Compound & Space group & System & lab value & Method & Remark & Result \\
\hline
Ti$_3$Mo$_2$Si$_2$C$_7$ & R3m & - & - & HSE06 & - & formation enthalpy 0.03 eV per atom \\
cesium scandium selenide CsScSe$_2$ & C2/c & - & - & PBEsol & - & static ε$_r$ 8.7 \\
molybdenum tungsten sulfide MoWS$_6$ & C2/m & - & - & r2SCAN & - & density of states N(E) averaged over approximately E$_F$ ± 0.4 eV 0.564 states/eV per atom; largest normal-mode wavenumber at the simulation cell's Brillouin-zone center 475.0 cm-1 \\
Ga$_2$SeS & R3m & +2% (0001) biaxial strain & - & r²SCAN+D3(BJ) & - & mean atomic volume 23.5 Å³/atom \\
CdSn$_2$Se$_2$Te & P3m1 & - & - & HSE06 & - & mean atomic volume 27.7 Å³/atom \\
NaYSSe & R3m & - & - & LAK & - & mean atomic volume 24.5 Å³/atom \\
tin silicide Sn$_3$Si$_7$ & I-4m2 & uniaxial [110] strain of +3% & - & r2SCAN & - & mean atomic volume 24.3 Å³/atom \\
MgLa2SnO6 & R-3 & - & La(Mg0.5Sn0.5)O3 (alloy, P21/c): static permittivity 20.1 (ceramic, microwave frequency) & r²SCAN+D3(BJ) & - & static ε$_r$ 37.4 \\
BaSrAl$_4$S$_4$Se$_4$ & C222 & - & - & PBEsol+D3(BJ) & - & mean atomic volume 24.6 Å³/atom \\
lanthanum cobalt boride LaCo$_2$B$_2$ & I4/mmm & -2% (001) biaxial strain & unstrained LaCo2B2 (I4/mmm): band gap 0 eV (metallic, no gap) & HSE06 & - & calculated VBM–CBM gap 0.00 eV \\
intermetallic W$_2$IrNi & Pmmm & - & - & LDA & - & formation enthalpy -0.13 eV per atom \\
wurtzite GaP & - & +0.75% (10-10) biaxial strain & GaP (P63mc): band gap 2.19 eV (nanostructure, film, 10 K, photoluminescence excitation) & TASK & - & calculated VBM–CBM gap 2.20 eV \\
RbNaCa2P2 & #99 & - & - & r²SCAN+D4 & - & mean atomic volume 30.6 Å³/atom \\
Ni2TaAl3 & Cmmm & - & - & HSE06 & without LO-TO splitting & ω$_{max}$(Γ) 405 cm-1 \\
CdSnF6 & P312 & - & - & PBEsol & - & lowest optical-branch frequency at the BZ center (negative for an imaginary mode) 80.01 cm-1; average high-frequency dielectric constant 2.403; direction-averaged n(0) 1.550; Δn (n$_e$ − n$_o$) 0.027 \\
AlPS2Se2 & P1 & - & - & r2SCAN & - & average high-frequency dielectric constant 5.277; direction-averaged n(0) 2.297 \\
SrMg$_4$AsP$_7$ & P1 & - & - & PBEsol & doubtful & static ε$_r$ 23.8 \\
LaMn2Ga2 & I4/mmm & - & - & PET-OMat-S (machine-learned potential) & not the ground state & C44 45.91 GPa; Poisson's ratio ν$_H$ in the Hill approximation 0.251; polycrystalline longitudinal sound velocity 3.550 km/s; transverse sound velocity v$_t$ of the polycrystalline aggregate 2.049 km/s; Debye temperature derived from elastic moduli 251.1 K \\
intermetallic Pt$_2$CuAl$_5$ & Pm & - & - & optB88-vdW & - & density of states N(E) averaged over approximately E$_F$ ± 0.2 eV 0.282 states/eV per atom \\
intermetallic ZrZnInAl & Pmmm & - & - & r2SCAN & - & EPC constant λ 0.185; electron mean free path (EMFP) at 300 K 21.76 nm \\
intermetallic W$_3$Mo & P4/nmm & at the lattice parameters of Ta$_3$Mo & - & HSE06 & - & calculated VBM–CBM gap 0.00 eV \\
tantalum niobium titanium carbide TaNbTi$_2$C$_3$ & R3m & - & - & PET-MAD-S 1.6 (machine-learned potential) & doubtful: the cell is unstable against strain in DFT & Hill-averaged shear modulus G$_H$ 50.00 GPa; polycrystalline Young's modulus (Hill) 138.1 GPa; C11 373.9 GPa; C12 113.7 GPa; C13 100.6 GPa; C33 370.7 GPa \\
Hf$_4$S$_5$Te$_3$ & P3m1 & - & - & HSE06 & - & density of states N(E) averaged over approximately E$_F$ ± 0.4 eV 0.179 states/eV per atom \\
wurtzite-derived Mg$_2$PN$_3$ & - & - & - & r2SCAN & without LO-TO splitting & ω$_{max}$(Γ) 1007 cm-1 \\
magnesium cadmium oxide MgCd$_4$O$_5$ & I4/m & +2% biaxial strain in (100), no Poisson relaxation & - & HSE06 & - & calculated VBM–CBM gap 1.21 eV \\
scandium aluminum tantalum oxide ScAlTa$_2$O$_8$ & P2/m & - & - & PBEsol & - & formation enthalpy -3.10 eV per atom \\
TiRuPt & P63/mmc & - & - & PET-OMAD-S (machine-learned potential) & - & B$_0$ 230 GPa \\
calcium cadmium silver sulfide CaCdAg$_4$S$_4$ & C2/m & - & - & r2SCAN & without LO-TO splitting & ω$_{max}$(Γ) 265 cm-1 \\
intermetallic TaNb$_3$Mo$_3$Pt & Pmmm & - & - & MACE-MPA-0 (machine-learned potential) & - & formation enthalpy -0.23 eV per atom \\
cobalt tin silicide CoSnSi & P2$_1$/m & - & - & HSE06 & - & formation enthalpy 0.02 eV per atom \\
K$_2$Ba$_2$AsP & P-4m2 & - & - & r2SCAN & - & lowest optical-branch frequency at the BZ center (negative for an imaginary mode) 58.83 cm-1; average high-frequency dielectric constant 5.495; direction-averaged n(0) 2.344 \\
LaTi2Ga4 & I4/mmm & - & - & r2SCAN & - & mean atomic volume 18.6 Å³/atom \\